Ag2Ti2P2S11 (Pnma): theory against experiment

### Volume
| source | value | notes |
|---|---|---|
| experiment | 20.68 Å³/atom | 293 K, diffraction |
| r2SCAN+rVV10 | 20.55 Å³/atom | calculated |